DFT results

With EAM (force field), we obtain for W₃Ta₂Ti (space group P2/m) a cell volume per atom of 16.8 A^3/atom.
Calculations on a substitutional cadmium impurity at the indium site in GaInTe₂ (space group R-3m) (1 out of 7) with SevenNet-0 (machine-learned potential) yield an energy of substitution of 0.01 eV.
In the lab, bulk Sb2SeTe2 (alloy, R-3m) shows a band gap of 0.42 eV (98 K, FTIR). Calculations on a sheet of Sb2SeTe2 (space group R3m) (3 layers) with LAK (remark: doubtful: the gap is so narrow that the bands may be crossed or inverted) yield a calculated Eg of 0.13 eV.
With LDA (VWN), we obtain for a (110) slab of L21 AlAu₂Mn (9.0 Å thin film) a calculated Eg of 0.00 eV.
With GGA-PBE, we obtain for the (110) surface of HfZr2N3 (space group I4/mmm) (4.6 Å film) an electronic DOS in a window of about ±0.2 eV centered on the Fermi energy of 0.473 states/eV per atom.
With GGA-PBEsol, we obtain for a (001) slab of rock-salt LiCl (space group Fm-3m) (10.3 Å thin film) a VBM depth below vacuum of 7.07 eV.
Calculations on cubic SnRb₂Br₆ with PET-OMAD-S (machine-learned potential) yield a heat of formation of -1.34 eV atom⁻¹.
Calculations on a (11-20)-oriented film of AlMg (film thickness ~9 Å, {110}-oriented with respect to the parent cubic axes, Zn in place of the outermost Mg) with GGA-PBE yield a work function of 4.22 eV.